| compound | space group | system | measured | method | remark | result |
|---|---|---|---|---|---|---|
| TiRu3Al5 | Imm2 | at 7.5 GPa | - | TASK | - | average DOS within approximately ±0.2 eV of the Fermi level 0.356 states/eV per atom |
| NbSn2Se6 | C2/m | at 1 GPa | - | rVV10 | - | average DOS within approximately ±0.2 eV of the Fermi level 0.252 states/eV per atom |
| MnCo<sub>2</sub>Sn | Fm-3m, no. 225 | +1.5% (111) biaxial strain, out-of-plane dimension fixed | unstrained MnCo2Sn (L2_1, Fm-3m): ordered moment = 3.6 μB (for Mn) | HSE06 | - | average DOS within approximately ±0.2 eV of the Fermi level 0.638 states/eV per atom; electron spin polarization in an energy window around E<sub>F</sub> -57.39 %; largest atomic spin magnetic moment 3.853 μB |
| Pt<sub>2</sub>Si | P-62m, no. 189 | - | - | PBEsol | - | average DOS within approximately ±0.2 eV of the Fermi level 0.203 states/eV per atom |
| Co2InAg3Cu4 | Amm2 | - | - | r²SCAN+rVV10 | - | average DOS within approximately ±0.2 eV of the Fermi level 0.430 states/eV per atom; electron spin polarization in an energy window around E<sub>F</sub> -26.02 %; largest atomic spin magnetic moment 1.873 μB |
| ScHf<sub>2</sub>VC<sub>4</sub> | P2/m, no. 10 | ε<sub>biax</sub> = -3% in the (010) plane | - | PBEsol | - | average DOS within approximately ±0.2 eV of the Fermi level 0.194 states/eV per atom; energy relative to the unstrained structure 36.33 meV per atom; average in-plane normal stress (+ tensile, − compressive) -17.91 GPa |
| Ta<sub>4</sub>VW | C2/m, no. 12 | +1.5% shear, axes [010] and [001] | - | PBEsol | - | average DOS within approximately ±0.2 eV of the Fermi level 1.209 states/eV per atom; energy relative to the unstrained structure 0.700 meV per atom; shearing stress (τ) 0.912 GPa |
| CaAgGa<sub>3</sub> | I-4m2, no. 119 | - | - | HSE06 | - | average DOS within approximately ±0.2 eV of the Fermi level 0.324 states/eV per atom |
| Cr<sub>3</sub>FeAl<sub>4</sub> | P4/mmm, no. 123 | - | - | PBEsol | not the ground state | average DOS within approximately ±0.2 eV of the Fermi level 0.794 states/eV per atom; electron spin polarization in an energy window around E<sub>F</sub> -34.57 %; largest atomic spin magnetic moment 2.431 μB |
| Ru<sub>2</sub>Ir<sub>3</sub>Co | Amm2, no. 38 | ε_[100] = -1%, uniaxial | - | PBEsol | - | average DOS within approximately ±0.2 eV of the Fermi level 1.056 states/eV per atom; electron spin polarization in an energy window around E<sub>F</sub> 1.85 %; largest atomic spin magnetic moment 0.814 μB; energy relative to the unstrained structure 2.300 meV per atom; stress along the uniaxial loading direction (positive for tension) -5.559 GPa |
| TiAu<sub>2</sub> | I4/mmm, no. 139 | ε<sub>biax</sub> = +1.5% in the (110) plane | - | PBEsol | - | average DOS within approximately ±0.2 eV of the Fermi level 0.620 states/eV per atom; mean Fermi speed 2.186 10⁵ m/s; electron spin polarization in an energy window around E<sub>F</sub> 35.47 %; largest atomic spin magnetic moment 0.237 μB; average in-plane normal stress (+ tensile, − compressive) 5.157 GPa |
| Co<sub>4</sub>PdPt<sub>3</sub> | Cm, no. 8 | +1.5% shear, axes [100] and [010] | - | SOGGA | - | average DOS within approximately ±0.2 eV of the Fermi level 0.940 states/eV per atom; electron spin polarization in an energy window around E<sub>F</sub> -69.67 %; largest atomic spin magnetic moment 1.918 μB |
| YbRu<sub>3</sub>B<sub>2</sub> | P6/mmm, no. 191 | - | - | HSE06 | - | average DOS within approximately ±0.2 eV of the Fermi level 0.549 states/eV per atom |
| In<sub>3</sub>O | P6<sub>3</sub>22, no. 182 | - | - | PBEsol | - | average DOS within approximately ±0.2 eV of the Fermi level 0.229 states/eV per atom |
| MnGa<sub>4</sub> | Im-3m, no. 229 | +1.5% shear, axes [110] and [001] | unstrained MnGa4 (cubic PtHg4 type, Im-3m): ordered moment = 0.8 μB (for Mn, 1.5 K, neutron powder diffraction) | rVV10 | not the ground state | average DOS within approximately ±0.2 eV of the Fermi level 0.420 states/eV per atom; electron spin polarization in an energy window around E<sub>F</sub> 49.15 %; largest atomic spin magnetic moment 0.669 μB; energy relative to the unstrained structure 0.783 meV per atom; shearing stress (τ) 0.932 GPa |
| SrCd<sub>5</sub>Bi<sub>4</sub> | P-3m1, no. 164 | - | - | LDA | - | average DOS within approximately ±0.2 eV of the Fermi level 0.282 states/eV per atom |
| Ni<sub>3</sub>Sb | P6<sub>3</sub>/mmc, no. 194 | - | - | r2SCAN | - | average DOS within approximately ±0.2 eV of the Fermi level 0.745 states/eV per atom |
| Cr<sub>3</sub>Ru | Cmcm, no. 63 | - | - | r2SCAN | doubtful | average DOS within approximately ±0.2 eV of the Fermi level 0.672 states/eV per atom; electron spin polarization in an energy window around E<sub>F</sub> 65.43 %; largest atomic spin magnetic moment 2.124 μB |
| ordered HfIn<sub>0.8</sub>Al<sub>0.2</sub> | P4/mmm, no. 123 | - | - | r²SCAN+SOC | - | average DOS within approximately ±0.2 eV of the Fermi level 0.614 states/eV per atom |
| URhAl | P-62m, no. 189 | ε_[0001] = +1.5%, uniaxial | unstrained URhAl (ZrNiAl type, P-62m): ordered moment = 0.94 μB (for U, polarized neutron diffraction) | PBEsol | - | average DOS within approximately ±0.2 eV of the Fermi level 1.668 states/eV per atom; electron spin polarization in an energy window around E<sub>F</sub> 49.99 %; largest atomic spin magnetic moment 1.580 μB; energy relative to the unstrained structure 1.427 meV per atom; stress along the uniaxial loading direction (positive for tension) 1.795 GPa |
| BaSrRhGe | R3m | -1% biaxial strain in the (0001) plane | - | optB88-vdW | - | average DOS within approximately ±0.2 eV of the Fermi level 0.993 states/eV per atom |
| Zr3NbAl2N2 | P3m1 | - | - | r2SCAN | - | average DOS within approximately ±0.2 eV of the Fermi level 0.457 states/eV per atom |
| MnRuP | P-62m, no. 189 | - | - | PBEsol | not the ground state | average DOS within approximately ±0.2 eV of the Fermi level 0.834 states/eV per atom; electron spin polarization in an energy window around E<sub>F</sub> 6.17 %; modulus of rigidity (Hill average) 88.26 GPa; Hill Young's modulus E<sub>H</sub> 231.0 GPa; c<sub>11</sub> 305.0 GPa; c<sub>12</sub> 137.5 GPa |
| Pd<sub>3</sub>Al<sub>2</sub>Sn<sub>3</sub> | R-3m, no. 166 | in the unit cell of Pd<sub>3</sub>In<sub>2</sub>Sn<sub>3</sub> | - | HSE06 | - | average DOS within approximately ±0.2 eV of the Fermi level 0.354 states/eV per atom |
| Au<sub>3</sub>CuInBi | P3m1, no. 156 | - | - | PBEsol | - | average DOS within approximately ±0.2 eV of the Fermi level 0.385 states/eV per atom |
| Au<sub>3</sub>Cu | Pmmn, no. 59 | ε<sub>biax</sub> = +1.6% in the (001) plane | - | optPBE-vdW | - | average DOS within approximately ±0.2 eV of the Fermi level 0.314 states/eV per atom |
| MnTe<sub>2</sub> | R-3m, no. 166 | -2.4% (0001) biaxial strain, out-of-plane dimension fixed | unstrained MnTe2 (cubic, Pa-3): ordered moment = 5 μB (for Mn, 4.2 K) | LDA | - | average DOS within approximately ±0.2 eV of the Fermi level 0.740 states/eV per atom; electron spin polarization in an energy window around E<sub>F</sub> -23.87 %; largest atomic spin magnetic moment 2.912 μB |
| FeS | P-6m2 | - | FeS (P-62c): ordered moment = 3.21 μB (for Fe) | HSE06 | not the ground state | average DOS within approximately ±0.2 eV of the Fermi level 0.181 states/eV per atom; electron spin polarization in an energy window around E<sub>F</sub> 0.71 %; largest atomic spin magnetic moment 3.486 μB |
| GaAl<sub>3</sub>N<sub>3</sub>Sb | P3m1, no. 156 | - | - | HSE06 | - | average DOS within approximately ±0.2 eV of the Fermi level 0.121 states/eV per atom |
| ordered SrIn<sub>0.5</sub>Ga<sub>1.5</sub>Ag<sub>2</sub> | P-4m2, no. 115 | - | - | r2SCAN | - | average DOS within approximately ±0.2 eV of the Fermi level 0.439 states/eV per atom |
| Co3PtNi2 | P2/m | - | - | HSE06 | doubtful: the cell isn't fully relaxed | average DOS within approximately ±0.2 eV of the Fermi level 0.302 states/eV per atom; electron spin polarization in an energy window around E<sub>F</sub> -28.90 %; largest atomic spin magnetic moment 2.324 μB |
| FeAl | R-3m, no. 166 | - | FeAl (Pm-3m): ordered moment = 0 μB (for Fe) | AM05 | not the ground state | average DOS within approximately ±0.2 eV of the Fermi level 0.685 states/eV per atom; mean Fermi speed 3.842 10⁵ m/s; electron spin polarization in an energy window around E<sub>F</sub> -41.81 %; largest atomic spin magnetic moment 1.990 μB |